Simulation summary

LDA run on FeCu4S4 (space group No. 121), +3% [001] uniaxial strain finished: net magnetization = 0.44 μ_B/atom
mBEEF run on dizirconium silicide (Zr2Si) (space group No. 140) finished: average volume per atom = 19.2 Å3/atom; vs measured: volume = 19.39 Å³/atom (diffraction)